At the DFT (PBEsol) level, layered LiTiO2 (space group R-3m) (-0.8% uniaxial strain along [1-100]) shows a mean lateral strain ε_lat of 0.172 %.
At the PET-OMAD-S (machine-learned potential) level, CuIn (space group P4/mmm) (started as Cmmm) shows an enthalpy of formation of 0.13 eV atom⁻¹.
According to HSE06 hybrid DFT, Ba2TiSnO6 (space group Fm-3m) has a theoretical energy gap of 4.14 eV.
At the PET-OMat-S (machine-learned potential) level, the manganese oxide MnO2 (space group P42nm, #102) (+3% biaxial strain in the (001) plane) shows a volume of 10.2 Å³ per atom. In experiments on unstrained MnO2 (P42/mnm), the volume is 9.30 Å³/atom (diffraction).
At the revTPSS level, 4H-SiC (started as P63mc (form 1)) shows a volume of 10.3 Å³ per atom. Experimentally, SiC (R3m) has a volume of 10.34 Å³/atom (diffraction).
At the r2SCAN meta-GGA level, the aluminum indium nitride AlIn3N4 (space group Cm, #8) (-2.25% biaxial strain in the (010) plane, other dimensions held) shows an effective mass of electrons of 0.13 m0.
According to DFT (PBE), Pb2ScSbO6 (space group Imm2, #44) has a unit-cell parameter a of 5.778 Å, a length of lattice vector b of 8.187 Å, a c-axis length of 5.889 Å, a density ρ of 8.072 g/cm3, an average nearest-neighbor distance of 2.097 Å and a minimum first-shell distance around Sb of 1.985 Å.
At the DFT (PBEsol) level, Hg2SSe (space group P3m1, #156) (+2.4% biaxial strain in the (0001) plane) shows an elastic strain energy of 8.379 meV per atom and a mean in-plane stress σ∥ (positive = tensile) of 2.064 GPa.